Simulation summary

Within r2SCAN, Mg₂Ni₃GeO₈ (space group R3m) is found to have a mean atomic volume of 10.0 Å³/atom.
Within r2SCAN, GdRh5Tl4 (space group P4/m) is found to have a theoretical density of 13.72 g/cm^3, an E_coh of 4.13 eV atom⁻¹ and a DOS at E_F of 0.32 per eV per atom.
DyMoO₄Cl (space group C2/m) was studied in r2SCAN, where its theoretical density equals 4.93 g/cm^3 and its E_compound − E_competing phases equals -30 meV/atom.
Within r2SCAN, AgRhP₂S₆ (space group P3̄1c) is found to have a mean atomic volume of 21.2 Å³/atom.
europium tin iodide (Eu₃SnI₈) (space group P1) was studied in r2SCAN+U, with Eu²⁺ and U = 5 eV, where its bottom of the unoccupied 4f states (r2SCAN+U) equals 10.0 eV and its energy position of the topmost occupied 4f state from r²SCAN+U equals -0.3 eV.
sodium strontium technetium oxide (NaSr₂TcO₆) (space group P2₁/c) was studied in G0W0@r2SCAN, where its lowest direct r2SCAN+G0W0 bandgap equals 3.10 eV and its offset of the smallest direct gap above the band gap in G0W0 starting from r2SCAN equals 0.08 eV.
Sc2Sb3Te3Br9 (space group P31m) was studied in an optimally tuned hybrid (PBE-based), where its tuned fraction of short-range exact exchange equals 24.8 % and its mean-square spread of the Wannier orbital chosen for optimal tuning equals 4.60 Å².
BeCN₂ (space group Cmc2₁) was studied in r2SCAN+rVV10, where its calculated direct gap E_g^dir equals 3.52 eV.
Within r2SCAN+U, Li3MnBr2Cl3 (space group Pm) is found to have a theoretical density of 2.71 g/cm^3 and an E_compound − E_competing phases of 33 meV/atom.
RbAuTe (space group P213) was studied in r2SCAN+rVV10, where its theoretical density equals 6.72 g/cm^3, its E_compound − E_competing phases equals 90 meV/atom and its E_coh equals 3.03 eV atom⁻¹.
Within PBE, antiperovskite Mn₃ZnC (space group Pm3̄m) is found to have a largest local moment of 2.09 μB, a saturation magnetic polarisation J_s of 1.40 T, an absolute spin polarisation at the Fermi level of 34 % and a FM stabilisation energy against the most favourable competing order of 44 meV per magnetic atom. In experiments on Mn3ZnC (Pm-3m), the ordered moment is 1.6 μB (cubic, for Mn, ferromagnetic cubic phase, between 233 K and 380 K) and the saturation moment per atom is 0.6 μB (perovskite).
Within HSEsol, cesium copper antimonide (Cs₂CuSb) (space group Cmcm) is found to have a mean atomic volume of 38.9 Å³/atom.
Sb₂O₅ (space group Fdd2) was studied in r2SCAN, where its theoretical density equals 6.31 g/cm^3 and its E_coh equals 4.10 eV atom⁻¹. When Sb2O5 (C2/c) is measured, the density is 6.7 g/cm³. When Sb2O5 (cubic) is measured, the cohesive energy is 4.0952 eV per atom (0 K).
Within r2SCAN, barium magnesium manganese arsenide (BaMgMn₄As₄) (space group I4̄m2) is found to have a total magnetic moment per atom of 0.00 μB/atom.
Within r2SCAN, Ni2SbTe2 (space group P63/mmc) is found to have a mean atomic volume of 21.7 Å³/atom. When it is measured, the volume is 20.63 Å³/atom (diffraction).
Within r2SCAN, lanthanum silver fluoride (LaAgF₄) (space group P4/mmm) is found to have a total magnetic moment per atom of 0.00 μB/atom.
Within HSE06, gallium thorium tantalum oxide (GaThTaO₆) (space group Cm) is found to have a calculated direct gap E_g^dir of 5.58 eV.
Within HSE06, Rb2ZnSiS4 (space group I-4) is found to have a calculated direct gap E_g^dir of 4.40 eV.
BeSiP (space group R3̄m) was studied in r2SCAN, where its mean atomic volume equals 16.6 Å³/atom.
ThOI (space group R3̄m) was studied in r2SCAN+rVV10, where its total magnetic moment per atom equals 0.00 μB/atom.
Within r2SCAN+rVV10, ThGeBi (space group I4/mmm) is found to have a theoretical density of 10.23 g/cm^3, an E_compound − E_competing phases of 120 meV/atom, an E_coh of 4.92 eV atom⁻¹ and a DOS at E_F of 0.56 per eV per atom.
Within r2SCAN, Ta5GeB2 (space group I4/mcm) is found to have a K_0 of 249 GPa.
Within HSE06, HfI2Cl (space group Amm2) is found to have a calculated electronic band gap of 0.99 eV.
Within r2SCAN+U, CoPtRh2O6 (space group Cmmm) is found to have a formation energy from the elements of -0.99 eV atom⁻¹.
AgReF6 (space group R-3) was studied in r2SCAN, where its largest local moment equals 0.93 μB.
Within r2SCAN, Na₃PO₄ (space group P4̄3m) is found to have a total magnetic moment per atom of 0.00 μB/atom.
iron tin fluoride (FeSnF₅) (space group P1̄) was studied in PBE, where its formation energy from the elements equals -2.21 eV atom⁻¹.
Na₂Ti₂Sb₂O (space group I4/mmm) was studied in r2SCAN, where its theoretical density equals 4.65 g/cm^3, its E_coh equals 4.03 eV atom⁻¹ and its DOS at E_F equals 0.049 per eV per atom.
Within r2SCAN, rubidium tantalum sulfide (RbTaS₃) (space group Pna2₁) is found to have a theoretical density of 4.10 g/cm^3, an E_compound − E_competing phases of -27 meV/atom and an E_coh of 4.85 eV atom⁻¹.
LiLaP₂Se₆ (space group R3) was studied in r2SCAN+D4, where its calculated electronic band gap equals 2.30 eV.
nickel sulfide (Ni₃S₈) (space group R3̄) was studied in PBE, where its total magnetic moment per atom equals 0.00 μB/atom.
Within r2SCAN, PaScC2 (space group I41/amd) is found to have an elastic shear modulus of 87.7 GPa and a Young's modulus E of 223 GPa.